Computed values

Compound & Space group & Case & Functional & Remark & Atomic volume [Å³ per atom] & expt. \\
\hline
Na2Zn2GeSn & P-6m2 & - & PET-OMat-S (machine-learned potential) & - & 21 & - \\
CrPt$_4$Ni$_3$ & I4/mmm & uniaxially strained by -3.6% along [001] & DFT (PBEsol) & - & 13 & - \\
PbSiO$_3$ & Pm$\bar{3}$m & - & DFT (PBEsol) & - & 10 & PbSiO3 (P2/c): volume 14.93 Å³/atom (diffraction) \\
Y$_2$Mn$_3$CoSi$_4$ & P$\bar{4}$m2 & - & PET-OMat-S (machine-learned potential) & - & 15 & - \\
CaIrO$_3$ & P6$_3$22 & (0001) plane strained biaxially by +0.5% & r²SCAN+SOC & - & 14 & unstrained CaIrO3 (Cmcm): volume 11.30 Å³/atom (100 K, diffraction) \\
ZrPdCuIn & P4/nmm & - & PET-OMAD-S (machine-learned potential) & - & 17 & - \\
TiCo3CuAl & Amm2 & - & DFT (r2SCAN) & - & 12 & - \\
AuBiS & P1 & - & optB88-vdW & - & 28 & - \\
V3Cr3Sb2 & R32 & - & DFT (r2SCAN) & - & 14 & - \\
C$_7$H$_{10}$O$_5$ & P2$_1$ & 1.5 GPa & r²SCAN+D3(BJ) & - & 8 & C7H10O5 (P21) at ambient pressure: volume 9.03 Å³/atom (100 K, diffraction) \\
ordered In$_{0.75}$Ga$_{0.25}$P$_{0.25}$As$_{0.75}$ & P3m1 & - & DFT (r2SCAN) & - & 26 & - \\
Rb$_2$CuCrI$_6$ & P$\bar{3}$m1 & - & SevenNet-l3i5 (machine-learned potential) & - & 39 & - \\
MnNi$_6$Al & P4/mmm & - & DFT (PBEsol) & - & 11 & - \\
orthorhombic URe$_2$ & - & (001) plane strained biaxially by +3% & MACE-MPA-0 (machine-learned potential) & - & 19 & unstrained URe2 (Cmcm): volume 18.12 Å³/atom (diffraction) \\
NbRu$_2$Al & P4/mmm & (100) plane strained biaxially by -1.5% & MACE-MPA-0 (machine-learned potential) & - & 15 & unstrained NbRu2Al (Fm-3m): volume 14.43 Å³/atom (diffraction) \\
GaBAs$_2$ & R3m & - & PET-OMat-S (machine-learned potential) & - & 19 & - \\
NbAl$_2$ & P6$_4$22 & - & MACE-MPA-0 (machine-learned potential) & - & 17 & - \\
ErTiSi & P4/nmm & (110) plane strained biaxially by +2.4% & MACE-MPA-0 (machine-learned potential) & - & 21 & - \\
TiNb$_{11}$ & Immm & 8 GPa & DFT (r2SCAN) & - & 17 & - \\
In$_4$CuO$_7$ & C2/m & 8 GPa & PET-OMat-S (machine-learned potential) & - & 12 & - \\
Mo$_2$Ga$_3$Si & Fdd2 & - & SevenNet-0 (machine-learned potential) & doubtful: it relaxed to a cell whose proportions differ from the given one's by over 8% & 16 & - \\
K2MnS2 & Ibam & +1.5% uniaxial strain along [100] & DFT (r2SCAN) & - & 27 & unstrained K2MnS2 (Ibam): volume 27.06 Å³/atom (diffraction) \\
CrHfF$_6$ & I4/mmm & 3 GPa & DFT (LDA) & - & 16 & - \\
PdCoO$_2$ delafossite & - & uniaxially strained by -2% along [0001] & hybrid DFT (HSE06) & - & 10 & - \\
Sr2MoO5 & I4mm & - & MACE-MPA-0+D3(BJ) (machine-learned potential) & - & 17 & - \\
MnFe2In & P4/mmm & - & hybrid DFT (HSE06) & doubtful & 16 & - \\
CO & F$\bar{4}$3m & - & optPBE-vdW & - & 11 & - \\
V2Ni2Au & P4/mbm & - & SevenNet-l3i5 (machine-learned potential) & - & 13 & - \\
ScSiSe3 & R-3 & +1.5% biaxial strain in the (0001) plane & r²SCAN+D3(BJ) & - & 25 & - \\
ordered ReS0.5Se0.5Te & P3m1, trigonal & - & r²SCAN+rVV10 & - & 22 & - \\
TiO & P-62m & - & DFT (r2SCAN) & - & 10 & TiO (Fm-3m): volume 9.11 Å³/atom (diffraction) \\
Ag$_3$LaGa$_2$O$_6$ & C2/m & uniaxially strained by +2% along [100] & DFT (PBEsol) & - & 14 & - \\